Computed values

formula & symmetry & system & observed & method & remark & result \\
\hline
MgGeO3 ilmenite (10-11) surface & - & 4.1 Å thick & - & vdW-DF-cx & - & conduction band minimum below the vacuum level 2.6 eV \\
SnGe2 & I-4m2 & - & - & HISS & - & density of electronic states g(E) within roughly 0.4 eV on either side of the Fermi level 0.011 states/eV per atom \\
NbMn4P2 & P42/mnm & (001) surface, 9.0 Å film & - & DFT (r2SCAN) & - & density of electronic states g(E) within roughly 0.4 eV on either side of the Fermi level 0.987 states/eV per atom \\
YLiB4H16 & P-42m, no. 111 & neutral vacant B site (VB), 44-atom supercell & - & HLE16 & - & net spin magnetisation per cell 0.998 Bohr magnetons; largest on-site spin moment 0.559 Bohr magnetons \\
CaO4Cl2 & Ccce, no. 68 & two-dimensional structure, 2-layer stack & - & HISS & - & conduction band minimum below the vacuum level 0.6 eV \\
Pt2Ag3 & R-3m & (10-11) surface, 9.6 Å film & - & r2SCAN+SOC & - & work function Φ 4.8 eV \\
Na2Ge3P3 & P-1, no. 2 & Sb substituting for P (SbP) (site 3 of 3), 1 out of 18 & - & hybrid DFT (HSE06) & doubtful: the cell isn't fully relaxed & calculated maximum bandgap in the neighbourhood of the Fermi energy 1.696 eV; calculated energy separation between the highest filled and lowest empty states 1.696 eV \\
In3Pd2 & P-3m1, no. 164 & Nb substituting for Pd (NbPd), 1 out of 12 & - & DFT-PBEsol & - & density of electronic states g(E) within roughly 0.4 eV on either side of the Fermi level 0.385 states/eV per atom \\
4H-SnS2 & P63mc & Te substituting for Sn, 1 in 18 & - & rev-vdW-DF2 & doubtful: it includes the strain energy of another functional's geometry & substitution energy E_sub 1.4 eV \\
MgB2C2 & Pnnm & - & - & hybrid DFT (HSE06) & - & calculated minimum direct band gap 2.604 eV \\
In7P4As3 & R3m, no. 160 & Zn substituting for In (ZnIn) (site 1 of 7), 1 out of 21 & - & DFT-PBEsol & doubtful: it relaxed to a cell whose proportions differ from the given one's by over 8% & calculated energy separation between the highest filled and lowest empty states 0.000 eV \\
In2La3Ge & - & (10-10) thin film, film thickness ~9 Å, plane indexed on the ordered lattice, Ga replacing the outermost In atoms & - & DFT-PBEsol & - & density of electronic states g(E) within roughly 0.2 eV on either side of the Fermi level 0.740 states/eV per atom \\
La2FeCoO6 & R-3 & Ge substituting for Co, 1 in 4 & - & DFT (r2SCAN) & - & net spin magnetisation per cell 19 Bohr magnetons; largest on-site spin moment 3.843 Bohr magnetons \\
C15 Co2Nb & Fd-3m, no. 227 & W substituting for Nb (WNb), 1 out of 8 & - & optB86b-vdW & - & density of electronic states g(E) within roughly 0.4 eV on either side of the Fermi level 1.559 states/eV per atom \\
ZnAgAu2 (110) surface & P4/mmm, no. 123 & 10.4 Å thick & - & PET-OMat-S (machine-learned potential) & - & surface energy σ 0.8 J m-2 \\
HfGeO4 & P4/nbm, no. 125 & - & HfGeO4 (I41/a): volume = 10.34 Å³/atom (diffraction) & DFT (LDA) & - & mean atomic volume 10 A^3/atom \\
InAg2BaSe4 & I-42m, no. 121 & neutral vacant In site (VIn), 32-atom supercell & - & DFT (r2SCAN) & - & avg. 1NN radial relaxation around the defect (+ outward, − inward) 0.028 Å; greatest distance moved by any host atom 0.085 Å \\
GaZnSc2 & P4/mmm, no. 123 & Li substituting for Ga (LiGa), 1 out of 8 & - & DFT (r2SCAN) & - & density of electronic states g(E) within roughly 0.4 eV on either side of the Fermi level 0.628 states/eV per atom \\
Hf5ZrSi3 & Amm2 & - & - & TM & - & density of electronic states g(E) within roughly 0.4 eV on either side of the Fermi level 0.553 states/eV per atom; enthalpy of mixing ΔH_mix from the P-62m end members Hf2Si and Zr2Si -12.87 meV atom⁻¹ \\
Sc3Hf2ZrIr6 & Cmmm & - & - & TPSS & doubtful: it includes the strain energy of another functional's geometry & enthalpy of mixing ΔH_mix from the P4/mmm end members ScHfIr2 and ScZrIr2 1.679 meV atom⁻¹ \\
BiCaO2I & Cmcm, no. 63 & - & - & r2SCAN50 & - & calculated band gap 6.3 eV \\
Ag7Au4Sb & C2/m, no. 12 & neutral vacant Ag site (VAg) (site 3 of 4), 36-atom cell, chemical potentials of the pure elements & - & hybrid DFT (HSE06) & doubtful: it includes the strain energy of another functional's geometry & formation energy E_f 0.3 eV \\
Pt3ZrMg2 & P4/mmm, no. 123 & neutral vacant Pt site (VPt) (next to 4 Mg, 4 Pt and 4 Zr), 24-atom supercell & - & revTPSS & - & density of electronic states g(E) within roughly 0.4 eV on either side of the Fermi level 0.535 states/eV per atom \\
Rh3MnMg2 & P4/mmm, no. 123 & Zn substituting for Mg (ZnMg), 1 out of 8 & - & DFT (r2SCAN) & - & density of electronic states g(E) within roughly 0.4 eV on either side of the Fermi level 0.673 states/eV per atom; net spin magnetisation per cell 0.091 Bohr magnetons; largest on-site spin moment 3.910 Bohr magnetons \\